crystal & symmetry & case & method & result & lab value \\
\hline
triclinic O$_{32}$PtTi$_{15}$ & No. 1 & neutral vacancy on the oxygen sublattice, O-rich growth conditions & DFT (r2SCAN) & formation energy 2.2 eV & - \\
monoclinic B$_2$O$_6$PbZn & No. 13 & - & r²SCAN+rVV10 & density 6.10 g/cm³; energy above competing phases 169 meV/atom; cohesive energy 5.27 eV/atom & - \\
orthorhombic BrLiMgTe & No. 29 & - & hybrid DFT (HSE06) & computed least direct gap 3.78 eV & - \\
BaCu2SiTe2Se2 & P3121 & - & r²SCAN+rVV10 & shear modulus 27 GPa; Young's modulus 67 GPa & - \\
rhombohedral In$_2$SSc$_2$ & No. 166 & - & r²SCAN+rVV10 & density 5.24 g/cm³; energy above competing phases 116 meV/atom; cohesive energy 4.40 eV/atom; states at Fermi level 0.55 per eV per atom & - \\
Sr2ScTaO6 & P21/c & - & DFT (r2SCAN) & formation energy -3.5 eV per atom & - \\
CdCoS2 & R-3m & - & r²SCAN+rVV10 & volume 17 Å³ per atom & - \\
cubic Pd$_4$Sn$_{12}$Sr & No. 204 & - & r²SCAN+rVV10 & shear modulus 12 GPa; Young's modulus 34 GPa & - \\
La4FeCo3Si4 & P-42m & (001) surface & DFT (r2SCAN) & work function 2.2 eV & - \\
ZrPd2 & P6222 & - & r²SCAN+rVV10 & density 9.98 g/cm³; energy above competing phases 67 meV/atom; cohesive energy 5.69 eV/atom; states at Fermi level 0.80 per eV per atom & - \\
triclinic F$_8$Ga$_4$H$_3$O$_4$Rb & No. 1 & - & DFT (r2SCAN) & net magnetic moment 0.0 μB per atom & - \\
chalcopyrite MgN$_2$Si & - & - & hybrid DFT (HSE06) & computed least direct gap 4.96 eV & MgN2Si (Pna21): smallest direct gap 6.35 eV (film, optical transmittance) \\
monoclinic AgInSe$_3$Zn & No. 8 & - & r²SCAN+rVV10 & bulk modulus 58 GPa & - \\
orthorhombic ordered Ga$_{0.2}$Al$_{0.8}$N(510) & No. 36 & - & DFT (r2SCAN) & surface energy 2.3 J/m² & - \\
orthorhombic ordered Sc$_{0.25}$Ga$_{0.75}$N & No. 31 & - & DFT (r2SCAN) & shear modulus 80 GPa; Young's modulus 209 GPa & - \\
orthorhombic AlNaO$_2$ & No. 33 & gap: HSE06 & the Bethe-Salpeter equation (on r²SCAN's bands) & binding energy of the lowest singlet exciton by the Bethe-Salpeter equation 0.983 eV; separation of the lowest singlet from the first that isn't dark 55 meV; height of the lowest singlet exciton above the lowest triplet 163.0 meV & - \\
Ba5Mo4SbO8F21 & P1 & - & DFT (r2SCAN) & volume 15 Å³ per atom & - \\
orthorhombic BaCu$_4$KS$_4$ & No. 65 & - & DFT (r2SCAN) & bulk modulus 61 GPa & - \\
monoclinic Mo$_3$OsPt$_2$(101) & No. 11 & - & DFT (r2SCAN) & adsorption energy of H2O by r2SCAN -0.64 eV; adsorption energy of NH3 by r2SCAN -1.17 eV; adsorption energy of H2O less that of NH3 by r2SCAN 0.53 eV & - \\
cubic AuZn$_3$(221) & No. 223 & - & DFT (r2SCAN) & surface energy 1.0 J/m² & - \\
rhombohedral Ag$_3$In$_4$O$_8$ & No. 166 & - & HSEsol & computed band gap 0.0 eV & - \\
BaZn2P2 & I4/mmm & (103) surface & DFT (r2SCAN) & ionization potential 3.9 eV & BaZn2P2 (I4/mmm): ionisation energy 4.9 eV (powder, photoelectron yield spectroscopy) \\
monoclinic Re$_5$W$_3$Zr$_4$ & No. 6 & - & DFT (r2SCAN) & shear modulus 81 GPa; Young's modulus 220 GPa & - \\
tetragonal As$_2$CsGe$_4$Ru$_6$Y$_2$ & No. 139 & - & DFT (r2SCAN) & density 7.48 g/cm³; energy above competing phases 3 meV/atom; cohesive energy 5.17 eV/atom; states at Fermi level 0.28 per eV per atom & - \\